{"compound": "C1 N3 Nb4", "space_group": "Pm-3m, No. 221", "method": "PET-OMat-S (machine-learned potential)", "average volume per atom [Å³/atom]": 11}
{"compound": "Sn1 Ti2", "space_group": "P6_3/mmc, No. 194", "method": "GGA-PBEsol", "average volume per atom [Å³/atom]": 18, "experimental value": "volume 17.81 Å³/atom (diffraction)"}